According to r²SCAN+rVV10, rhombohedral C60 polymer (C) in R-3m has a formation energy of 0.44 eV/atom. When C (diamond, Fd-3m) is measured, the formation enthalpy is 1.9 kJ/mol (298 K, calorimetry).

At the DFT-r2SCAN level, La<sub>5</sub>Ni<sub>6</sub>In<sub>11</sub> in Cmmm shows a formation energy of -0.52 eV/atom.

At the DFT-r2SCAN level, Sr<sub>3</sub>LaO<sub>4</sub> in C2/m shows a formation energy of -2.95 eV/atom.

According to DFT-r2SCAN, Sr<sub>2</sub>Pd<sub>3</sub> in Cmce has a formation energy of -0.65 eV/atom.

At the r²SCANh level, Ga<sub>24</sub>SnSi<sub>7</sub>C<sub>8</sub>N<sub>24</sub> in Cm shows a formation energy of -0.56 eV/atom.

At the r²SCAN+rVV10 level, TiZnAl<sub>2</sub> in P4/mmm shows a formation energy of -0.42 eV/atom. When TiZnAl2 (alloy, Pm-3m) is measured, the formation enthalpy is -140 kJ/mol, or -0.3628 eV/atom (300 K, direct drop calorimetry).

At the DFT-r2SCAN level, chalcopyrite CuInS<sub>2</sub> in I-42d shows a formation energy of -0.64 eV/atom. Experiment gives CuInS2 (I-42d) a formation enthalpy of -222 kJ/mol (give or take 0.034, from 902 to 1,110 K, by Knudsen-cell mass spectrometry).

According to r²SCAN+rVV10, SiTe in C2/m has a formation energy of 0.04 eV/atom.

At the DFT-r2SCAN level, SrMg<sub>2</sub>Cu<sub>2</sub> in C2/m shows a formation energy of -0.07 eV/atom.

At the r²SCAN+U level, CsFeMo2O8 in P-3m1 shows a formation energy of -1.99 eV/atom.

At the DFT-r2SCAN level, UCo<sub>2</sub>Si<sub>2</sub> in C2/m shows a formation energy of -0.56 eV/atom.

At the DFT-r2SCAN level, BeGa2S4 in I-4 shows a formation energy of -0.94 eV/atom.

At the DFT-r2SCAN level, Zr<sub>2</sub>Ga<sub>3</sub>C<sub>4</sub> in P6<sub>3</sub>/mmc shows a formation energy of -0.20 eV/atom.

According to DFT-r2SCAN, LuCu<sub>2</sub>Ga in P6<sub>3</sub>/mmc has a formation energy of -0.39 eV/atom.

At the DFT-r2SCAN level, ZrOsP in P-62m shows a formation energy of -1.01 eV/atom.

According to DFT-r2SCAN, Be35TcO36 in Cm has a formation energy of -2.84 eV/atom.

According to DFT-r2SCAN, CdCN<sub>2</sub> in I-42d has a formation energy of 0.04 eV/atom.

According to r²SCANh, Bi8ZrSi7O28 in Cm has a formation energy of -2.25 eV/atom.

At the DFT-r2SCAN level, Ga<sub>3</sub>SiCN<sub>3</sub> in Pm shows a formation energy of -0.59 eV/atom.

At the DFT-HSE06 level, Cd<sub>2</sub>SnGeN<sub>4</sub> in Pmn2<sub>1</sub> shows a formation energy of 0.16 eV/atom.

According to DFT-r2SCAN, Sr<sub>4</sub>Hf<sub>3</sub>GeO<sub>12</sub> in P-1 has a formation energy of -3.35 eV/atom.

At the r²SCAN+rVV10 level, Ti4CoN2 in Cmcm shows a formation energy of -1.34 eV/atom.

According to DFT-r2SCAN, Pr<sub>24</sub>Mg<sub>7</sub>Pd in P4/mmm (no spin) has a formation energy of -0.04 eV/atom.

At the DFT-r2SCAN level, CaCdSi<sub>2</sub>As<sub>4</sub> in I-4 shows a formation energy of -0.39 eV/atom.